{"compound": "layered perovskite Sr2RuO4", "space_group": "I4/mmm", "method": "DFT (LDA)", "single-crystal elastic constant C33 [GPa]": 288, "single-crystal elastic constant C44 [GPa]": 67.3, "single-crystal elastic constant C66 [GPa]": 63.4, "experimental value": "C33 = 257.2 GPa (tetragonal layered perovskite, single crystal, 4 K, resonant ultrasound spectroscopy), C44 = 65.7 GPa (300 K, resonant ultrasound spectroscopy), C66 = 65.5 GPa (tetragonal layered perovskite, single crystal, 4 K, resonant ultrasound spectroscopy)"}
{"compound": "dolomite calcium magnesium dicarbonate", "space_group": "R-3, No. 148", "method": "DFT (LDA)", "single-crystal elastic constant C33 [GPa]": 121, "single-crystal elastic constant C44 [GPa]": 45.7, "single-crystal elastic constant C66 [GPa]": 72.6, "experimental value": "C33 = 115 GPa (Brillouin scattering), C44 = 39.8 GPa (ultrasonic)"}